PBE gives monoclinic Ti₇NiSi₈ (titanium nickel silicide) [Cm, no. 8] (biaxial ε_∥ = -4.5%, (001) plane) an elastic strain energy of 44.70 meV per atom and a mean in-plane stress σ_∥ (positive = tensile) of -10.95 GPa.
PBEsol gives TaNb2P3 [Immm] a near-Fermi-level density of states (DOS, window half-width ≈ 0.2 eV) of 0.639 states/eV per atom.
PET-OMat-S (machine-learned potential) gives MnFeAs [P4/nmm] an average volume per atom of 13.6 Å³/atom. In experiments on it, the volume is 14.00 Å³/atom (diffraction).
PET-OMat-S (machine-learned potential) gives orthorhombic Ti₂Nb₂CoRu₃ intermetallic [Fmmm, no. 69] (biaxial ε_∥ = -0.75%, (100) plane) an elastic strain energy of 1.375 meV per atom and a mean in-plane stress σ_∥ (positive = tensile) of -1.955 GPa.
PBE predicts that rhombohedral ordered InP₀.₇₅As₀.₂₅ [R3̄m, no. 166] (biaxial ε_∥ = -0.8%, (101̄0) plane) has a near-Fermi-level density of states (DOS, window half-width ≈ 0.2 eV) of 0.528 states/eV per atom, an elastic strain energy of 1.012 meV per atom and a mean in-plane stress σ_∥ (positive = tensile) of -0.911 GPa.
PW91 predicts that pyrochlore yttrium pyrogermanate (+2.4% strain along [111], no Poisson relaxation) has a calculated bandgap of 2.90 eV.
PBE predicts that AuCuSn2 [Pmma] has a formation energy of -0.06 eV per atom.
r²SCAN predicts that tetragonal LaBiAl₂O₆ (lanthanum bismuth aluminum oxide) [I4̄2m, no. 121] (ε_biax = +3.6% in the (001) plane, all other strains zero) has an elastic strain energy of 34.70 meV per atom and a mean in-plane stress σ_∥ (positive = tensile) of 13.34 GPa.
HSE06 gives a two-dimensional crystal of titanium tribromide (TiBr₃) (+0.75% equibiaxial in-plane strain) a highest spin moment of any atom of 0.925 μ_B.
revPBE predicts that GdLaRu4Si4 [Cmmm] (+1% biaxial strain in the (010) plane) has a near-Fermi-level density of states (DOS, window half-width ≈ 0.2 eV) of 0.485 states/eV per atom, a spin polarisation of the electronic states near the Fermi level of -1.57 % and a highest spin moment of any atom of 7.125 μ_B.
PBEsol predicts that orthorhombic HfTi₂NbO₈ (hafnium titanium niobium oxide) [Cmmm, no. 65] (in the unit cell of HfTi₂VO₈) has an average nearest-neighbor distance of 1.954 Å and an average distance from the Nb site to its 6 nearest neighbors of 1.976 Å.
rev-vdW-DF2 predicts that tetragonal ZnSnO₂ (zinc tin oxide) [P4mm, no. 99] has a formation energy of -1.29 eV per atom.
PBE+D3(BJ) gives trigonal hafnium ditelluride (HfTe₂) [P3̄m1, no. 164] ([11̄00] axis strained uniaxially by -1.5%) a calculated bandgap of 0.00 eV.
PBE predicts that rhombohedral GaInAsBi [R3m, no. 160] (remark: doubtful) has a Hill-averaged shear modulus G_H of 20.93 GPa, an isotropic Young's modulus in the Voigt–Reuss–Hill (VRH) scheme of 53.84 GPa, an elastic stiffness c11 of 72.41 GPa, an elastic stiffness c12 of 29.16 GPa, an elastic stiffness c13 of 22.98 GPa and an elastic stiffness c33 of 82.56 GPa.
PBE predicts that orthorhombic GeBi₂SeTe₃ [Imm2, no. 44] has a crystallographic density D_x of 6.559 g cm⁻³, an average nearest-neighbor distance of 2.843 Å, a lattice constant a of 6.069 Å, a cell parameter along the b axis of 6.229 Å, a unit-cell edge length c of 12.76 Å and a mean radius of the first coordination shell around the bismuth site of 3.086 Å.
PBE predicts that tetragonal ordered EuS₀.₅Te₀.₅ [P4/mmm, no. 123] (remark: doubtful) has a near-Fermi-level density of states (DOS, window half-width ≈ 0.2 eV) of 0.671 states/eV per atom and a spin polarisation of the electronic states near the Fermi level of 84.44 %.
PET-MAD-S 1.6 (machine-learned potential) predicts that hexagonal Ta₂NbC₃ (tantalum niobium carbide) [P6̄m2, no. 187] ([0001] axis strained uniaxially by -3%) has an average volume per atom of 12.7 Å³/atom.
PBEsol+D3(BJ) gives a two-dimensional crystal of boron nitride (BN) a VBM depth below vacuum of 5.89 eV.
PBE+D3(BJ) predicts that hexagonal CdHgSbF [P6̄m2, no. 187] (in the unit cell of CdHgAsF) has an average nearest-neighbor distance of 2.569 Å and an average distance from the Sb site to its 5 nearest neighbors of 2.628 Å.
PET-OMat-S (machine-learned potential) gives trigonal CrNiSe₂ (chromium nickel selenide) [P3̄m1, no. 164] an average volume per atom of 16.7 Å³/atom.
WC gives trigonal Mg₃STe₂ [P3̄m1, no. 164] an effective mass of electrons of 0.25 mₑ.
LDA gives hexagonal niobium diboride an average volume per atom of 8.9 Å³/atom.
PW91 gives Mg3P2 [P-3m1] an elastic stiffness c13 of 31.47 GPa, an elastic stiffness c33 of 99.51 GPa, an elastic stiffness c44 of 31.31 GPa, a Poisson's ratio (Voigt–Reuss–Hill average) of 0.299, an aggregate compressional wave velocity V_P of 6.607 km/s and a polycrystalline transverse sound velocity of 3.535 km/s.
r²SCAN gives tetragonal ordered Sn₀.₅Ge₀.₂₅Si₀.₂₅ [P4̄m2, no. 115] ([110] axis strained uniaxially by -1%) an average volume per atom of 27.8 Å³/atom.